Crystal, Space group, Case, experimental value, Method, Remark, Result
TiNbAl6, "P4/mmm, tetragonal", -, -, PBEsol, -, calculated band gap Eg 0.00 eV
3C-SiC, F-43m, -, volume = 10.35 Å³/atom (diffraction), AM05, -, volume 10.3 A^3/atom
TiNbC, "P3m1, trigonal", -0.5% biaxial strain in the (0001) plane, -, PBE, -, calculated band gap Eg 0.00 eV
Ni2AsBr, P-4m2, -, -, r2SCAN, without LO-TO splitting, highest Γ-point phonon frequency 328 cm⁻¹